Simulation summary

Compound; Space group; Functional; net magnetization [μB/atom]; observed
MgFe22B6; Fm-3m; r2SCAN; 1.90; -
CoRh3; Imm2; r2SCAN; 0.92; -
Sr2CaPaO6; P21/c; r2SCAN; 0.10; -
tetragonal Ti4NbAu3; P4/mmm; r2SCAN; 0.00; -
tetragonal SrFeZnP; P4/nmm; r2SCAN+rVV10; 0.00; -
Li2Y2NpS6; C2/m; r2SCAN; 0.00; -
tetragonal Fe2Pt9Ag; P4/mmm; r2SCAN; 0.81; -
orthorhombic Ba6Sr5Mg; Immm; r2SCAN; 0.04; -
monoclinic Sr2CrTiO6; C2/m; r2SCAN+U; 0.00; -
tetragonal Pd15PtCu4; P4/mmm; r2SCAN; 0.14; -
Mn2RuIr9; P4/mmm; r2SCAN; 0.00; -
orthorhombic MnFe14Al; Cmmm; r2SCAN; 2.46; -
orthorhombic Ce2Ni2Sn; Immm; r2SCAN; 0.40; -
CrVI6; C2/c; r2SCAN+U+rVV10; 0.62; -
Sr2La2MgRuO8; P-1; r2SCAN; 0.00; -
monoclinic Li4Mn3V(PO4)4; Pm; r2SCAN+U; 0.07; -
monoclinic Ca2GdTaO6; Pc; r2SCAN; 0.70; -
tetragonal Ca2FeO3Br; P4/nmm; r2SCAN+U+rVV10; 0.00; -
orthorhombic Zr2TiCo3; Imma; r2SCAN; 0.48; -
tetragonal NiRhPt; I4mm; r2SCAN; 0.76; -
monoclinic BaLa8Ir5; C2/m; r2SCAN; 0.03; -
triclinic EuMo6S8; -; r2SCAN; 0.40; -
LaScZn; P4/nmm; r2SCAN; 0.00; -
Ba6Mn5O16; Cmce; r2SCAN+U; 0.00; -
monoclinic Fe3Co; P2_1/m; r2SCAN; 2.46; Fe0.75Co0.25 (alloy, Im-3m): saturation moment per atom = 2.45 μB (magnetization)
monoclinic CoAuSb6; C2/m; r2SCAN+rVV10; 0.08; -
monoclinic La2ScVS6; P2_1/c; r2SCAN; 0.20; -
monoclinic CsTlCo2Cl6; C2/c; r2SCAN+U+rVV10; 0.00; -
orthorhombic MgNiCl4; Imma; r2SCAN+U; 0.00; -
monoclinic AgCu2O2(SO4)2; C2/m; r2SCAN; 0.07; -
monoclinic CaAg2RhF8; P2/m; r2SCAN; 0.08; -
monoclinic Mn2Nb3VO12; Pc; r2SCAN+U; 0.28; -